DFT results

formula, symmetry, system, theory, remark, formation energy from the elements [eV/atom], experimental value
Sn4S7O, P1, -, r2SCAN, doubtful: it includes the strain energy of another functional's geometry, -0.45, -
Th-Ni-In compound ThNiIn, P-62m, -, MACE-MPA-0 (machine-learned potential), -, -0.48, -
Ca4Te3Se, Pm-3m, -, PBEsol+D3(BJ), -, -1.84, -
rubidium cadmium arsenide (RbCd4As3), P4/mmm, -, PBE, -, -0.24, -
ilmenite LiNbO3, -, -, PBE, doubtful: it includes the strain energy of another functional's geometry, -2.57, "LiNbO3 (rhombohedral, R3c): formation enthalpy -1342 kJ/mol (powder, 298 K, oxide melt solution calorimetry with thermochemical cycle)"
NbW3S3Se4Te, Cm, -, r²SCAN+rVV10, doubtful: it includes the strain energy of another functional's geometry, -0.74, -
Zn2PBr, P3m1, "two-dimensional (2D) nanosheet, 1L nanosheet", SevenNet-l3i5+D3(BJ) (machine-learned potential), -, -0.36, -
tantalum arsenide (TaAs2), C2/m, -, PET-OMAD-S (machine-learned potential), -, -0.52, -
ScYN2, P4/mmm, -, vdW-DF-C09, doubtful: it includes the strain energy of another functional's geometry, -2.24, -
Hf3GeSi2N8, Pm, -, PBEsol, doubtful, -1.12, -
tungsten molybdenum telluride (WMoTe4), P-6m2, -, PBE, doubtful: it includes the strain energy of another functional's geometry, -0.11, -
CoPtGeSi, Pmn21, -, PET-OMat-S (machine-learned potential), -, -0.46, -
Li3TlTe2Se, P4/mmm, -, PBEsol, -, -0.54, -
MoSTe, P63mc, "two-dimensional (2D) nanosheet, 1L nanosheet", PBE+D3(BJ), -, -0.46, -
tungsten molybdenum nitride (WMoN2), P3m1, -, PET-OMAD-S (machine-learned potential), -, -0.28, -
TaNbC, P31m, -, PBE, doubtful: it includes the strain energy of another functional's geometry, -0.59, -
Ti3CN2, I4/mmm, -, PBEsol, -, -1.64, -
tungsten molybdenum silicide (W3MoSi8), Immm, -, PBEsol, doubtful: it includes the strain energy of another functional's geometry, -0.48, -
indium gallium oxide (InGa3O6), R3, -, PBEsol, -, -1.86, -
Pb3GeTeSe3, Cm, -, PBE, -, -0.42, -
In2AlNP2, P3m1, -, MACE-MPA-0 (machine-learned potential), -, -0.17, -
hafnium scandium nitride (HfSc2N3), Immm, -, PET-OMAD-S (machine-learned potential), -, -2.13, -
niobium arsenide (NbAs), I41md, -, SevenNet-0 (machine-learned potential), -, -0.61, -
indium gallium aluminum nitride (In3Ga2AlN6), P3m1, -, PET-MAD-S 1.6 (machine-learned potential), -, -0.46, -
sodium thallium telluride (Na3TlTe3), Pm-3m, -, r2SCAN, -, -0.65, -
Ga4N3As, Cm, -, PBE, doubtful: it includes the strain energy of another functional's geometry, -0.08, -
Al2PAs, R3m, -, PW91, doubtful: it includes the strain energy of another functional's geometry, -0.59, -
ScGaZnO4, R3m, -, PBEsol, -, -2.40, -
In2GeSiO7, Cm, -, SevenNet-l3i5 (machine-learned potential), -, -1.94, -
Pb2STe, R-3m, -, LDA, doubtful: it includes the strain energy of another functional's geometry, -0.52, -
cobalt nickel silicide (CoNiSi4), P4/mmm, -, SevenNet-l3i5 (machine-learned potential), -, -0.44, -
La4Zr2SiO12, R-3, -, PBEsol, -, -3.44, -